{"compound": "Sc5In3N8", "space_group": "Pmm2", "method": "B3LYP", "calculated direct band gap [eV]": 2.508}
{"compound": "monostrontium ruthenate (SrRuO3)", "space_group": "I4/mcm", "system": "+3% [110] uniaxial strain, lateral dimensions fixed", "method": "PBE", "D(E) averaged from about 0.2 eV below to about 0.2 eV above E_F [states/eV per atom]": 0.459, "spin polarisation near the Fermi level [%]": -36.86, "maximum local spin moment [Bohr magnetons]": 1.338, "strain energy [meV/atom]": 8.655, "σ (uniaxial, tension positive) [GPa]": 7.455, "expt.": "unstrained SrRuO3 (perovskite, Pnma): ordered moment = 1.4 μB (for Ru, neutron diffraction)"}
{"compound": "rutile SnO2", "space_group": "P42/mnm", "system": "+0.5% biaxial strain in the (001) plane", "method": "PBE", "lowest optical-branch frequency at the BZ center (negative for an imaginary mode) [cm-1]": 114.0}
{"compound": "HAuO2", "space_group": "Pmn21", "system": "at 10 GPa", "method": "PET-OMAD-S (machine-learned potential)", "V/N [Å³/atom]": 9.2}
{"compound": "ordered Ge0.5Si1.5C3", "space_group": "Cm", "method": "MACE-MPA-0 (machine-learned potential)", "remark": "doubtful: this method may have relaxed the cell to another structure than the given one; without LO-TO splitting", "highest-frequency Γ mode without LO–TO splitting [cm-1]": 874}
{"compound": "TaWMo4P6", "space_group": "Pmm2", "system": "biaxially strained by +0.8% in the (010) plane", "method": "PBEsol", "lattice constant a [Å]": 3.242, "b-axis length [Å]": 9.563, "c [Å]": 5.624, "crystallographic density D_x [g/cm³]": 8.898, "mean nearest-neighbour (NN) spacing [Å]": 2.449, "shortest center-to-vertex distance in the P coordination polyhedron [Å]": 2.441}
{"compound": "α-MgCl2", "space_group": "R-3m", "system": "+2% biaxial strain in the (0001) plane", "method": "PBEsol+D3(BJ)", "calculated direct band gap [eV]": 5.192, "expt.": "unstrained MgCl2 (R-3m): band gap = 9.2 eV"}
{"compound": "InVS2Se2", "space_group": "Cm", "system": "+0.75% uniaxial strain parallel to [001]", "method": "LDA", "magnetic moment per atom [Bohr magnetons per atom]": 0.32}
{"compound": "ordered Ge0.75Si0.25", "space_group": "Cm", "method": "PBE", "ΔH_f [eV atom⁻¹]": 0.01}
{"compound": "TiTaCo6", "space_group": "P4/mmm", "system": "strained +1.12% in shear between [110] and [001]", "method": "PET-OMat-S (machine-learned potential)", "strain energy [meV/atom]": 0.742, "τ_shear [GPa]": 1.792}
{"compound": "cubic perovskite lead hafnium oxide", "method": "AM05", "V/N [Å³/atom]": 13.8, "expt.": "PbHfO3 (Pbam): volume = 14.12 Å³/atom (diffraction)"}
{"compound": "Mo2Ru2CAs3", "space_group": "P3m1", "method": "PET-MAD-S 1.6 (machine-learned potential)", "remark": "without LO-TO splitting", "highest-frequency Γ mode without LO–TO splitting [cm-1]": 431}
{"compound": "BiGaO2Te", "space_group": "I4mm", "method": "SevenNet-l3i5 (machine-learned potential)", "V/N [Å³/atom]": 18.0}
{"compound": "ordered Ba0.75Sr0.25Si2", "space_group": "Cmmm", "system": "biaxially strained by -1.6% in the (001) plane", "method": "PBEsol", "V/N [Å³/atom]": 23.7}
{"compound": "Hf2NbO6", "space_group": "P-3m1", "system": "biaxially strained by +3% in the (0001) plane", "method": "PBEsol", "strain energy [meV/atom]": 15.16, "average in-plane stress (tensile positive) [GPa]": 7.816}
{"compound": "MgPb", "space_group": "Pmma", "system": "biaxially strained by +1.5% in the (001) plane", "method": "PBE", "remark": "without LO-TO splitting", "highest-frequency Γ mode without LO–TO splitting [cm-1]": 156}